[BEEF-vdW, on RPBE's structures] tetragonal Al4Co5Fe (P4/mmm), (110) slab: H adsorption energy (BEEF-vdW) = -0.53 eV, BEEF-vdW adsorption energy of CH3 = 0.50 eV, BEEF-vdW adsorption energy difference E_ads(H) − E_ads(CH3) = -1.02 eV
[DFT-r2SCAN] rhombohedral B2GaInO6 (R-3): donor level depth EC − ED (hydrogenic model) = 104.8 meV, aB* of a hydrogen-like donor = 7.3 Å, static permittivity εs in the screened Coulomb potential of a point charge = 9.6
[r²SCAN+rVV10] rock-salt strontium polonide: mean atomic volume = 39.5 Å³/atom [measured: volume 39.23 Å³/atom (diffraction)]
[r²SCAN+rVV10] LiNbO3-type magnesium titanium trioxide: magnetic moment = 0.00 μB/atom
[DFT-r2SCAN] monoclinic Co4FeGa (C2/m): mass per unit volume = 8.71 g/cm³, formation energy with respect to competing phases = 55 meV/atom, cohesion energy = 4.52 eV atom⁻¹, DOS at EF = 0.68 per eV per atom
[DFT-PBEsol] Hf4PdAg (P4/mmm): theoretical energy gap = 0.00 eV
[G0W0 from r²SCAN] Na4SiO4 (P-1): theoretical minimum direct band gap (G0W0+SOC) = 6.85 eV, theoretical direct QP gap minus fundamental QP gap (G_0W_0, SOC included) = 0.09 eV
[r²SCAN+rVV10] triclinic scandium thiophosphate (P-1): energy of the self-trapped hole level above the valence band maximum = 0.75 eV, stabilisation energy of the self-trapped hole relative to the delocalised hole = 0.08 eV
[BEEF-vdW] TiPtSi (Pnma): mass per unit volume = 9.98 g/cm³, formation energy with respect to competing phases = -110 meV/atom, DOS at EF = 0.18 per eV per atom
[DFT-r2SCAN] monoclinic Cu15Ni2Y2 (C2/m): mass per unit volume = 8.24 g/cm³, formation energy with respect to competing phases = 5 meV/atom, cohesion energy = 4.13 eV atom⁻¹, DOS at EF = 0.32 per eV per atom
[r²SCAN+rVV10] HgCd4Se5 (R3m): shear modulus = 14 GPa, E-modulus = 39 GPa
[DFT-r2SCAN] orthorhombic B6C3Nb7 (Cmmm), (111) slab: work function φ = 3.96 eV
[a hydrogen-like model (on r²SCAN's band mass)] tetragonal BiLuO4 (P4/nbm), Be at an interstitial site (remark: a hydrogen-like estimate): donor transition level below the conduction band minimum = 0.00 eV, depth of the defect's deepest level from the nearer band edge = 0.01 eV
[DFT-r2SCAN] cubic Fe3NiSi (P213), (210) slab: surface energy per unit area = 2.35 J/m^2
[r²SCAN+rVV10] In3AlSb4 (P-43m): theoretical energy gap = 0.60 eV
[DFT-r2SCAN] monoclinic Cu16Gd15O48Sb (Cm), (110) slab (remark: may be polar): surface energy per unit area = 1.35 J/m^2